When post-perovskite calcium iridate is calculated with AM05, the a-axis lattice constant is 3.173 Å, the b lattice parameter is 9.693 Å and the c-axis lattice parameter is 7.251 Å. In the lab, it shows a = 3.146, b = 9.864, c = 7.299 Å (powder X-ray diffraction, on the paper's own axes). When zinc(II) bromide (space group I41/acd) is calculated with B3LYP (remark: it relaxed far from the starting structure), the a-axis lattice constant is 13.357 Å and the c-axis lattice parameter is 21.716 Å. Measurements on it find a = 11.389, c = 21.773 Å (diffraction). When gold (space group Fm-3m) is calculated with r2SCAN0, the a-axis lattice constant is 4.114 Å. As measured, it has a = 4.079 Å (fcc, 298 K, X-ray diffraction). We ran r2SCAN+D3 on PrLuSe3 (space group Cmcm) and found that its volume per atom is 25.9 A^3/atom. Measurements on it find a volume of 25.67 Å³/atom (193 K, diffraction).